First-principles data

crystal; experiment; theory; volume [Å³/atom]
cubic Laves phase NbCr2; volume = 14.13 Å³/atom (diffraction); rev-vdW-DF2; 14